{"formula": "Zr3CoZn2", "sg": "P4/mmm, no. 123", "xc": "DFT-r2SCAN", "density ρ [g/cm3]": 7.22, "decomposition energy ΔE_d (compound minus competing phases) [meV/atom]": 13, "cohesive energy [eV/atom]": 4.43, "total DOS at the Fermi energy [per eV per atom]": 0.46}
{"formula": "Fe2ClF5", "sg": "C2", "xc": "r2SCAN+U", "E_f [eV/atom]": -2.30}
{"formula": "BiCuSCl2", "sg": "Cmcm, no. 63", "xc": "r2SCAN+D4", "average volume per atom [Å3/atom]": 21.5, "measured": "volume = 21.81 Å³/atom (diffraction)"}
{"formula": "Li3TlO2", "sg": "C2, no. 5", "xc": "r2SCANh", "theoretical minimum direct energy gap [eV]": 2.33, "density ρ [g/cm3]": 5.97, "decomposition energy ΔE_d (compound minus competing phases) [meV/atom]": 21}
{"formula": "LaCeOs4B4", "sg": "F222, no. 22", "xc": "DFT-PBE", "average volume per atom [Å3/atom]": 15.2}
{"formula": "NaInTe2", "sg": "I-42d, no. 122", "xc": "DFT-PBE", "density ρ [g/cm3]": 4.11, "decomposition energy ΔE_d (compound minus competing phases) [meV/atom]": -20, "cohesive energy [eV/atom]": 2.65}
{"formula": "YbCuP", "sg": "P63/mmc", "xc": "DFT-r2SCAN", "E_f [eV/atom]": -1.05}
{"formula": "Be3Ti7N9", "sg": "P3m1", "xc": "DFT-r2SCAN", "density ρ [g/cm3]": 4.83, "cohesive energy [eV/atom]": 6.30, "total DOS at the Fermi energy [per eV per atom]": 0.348}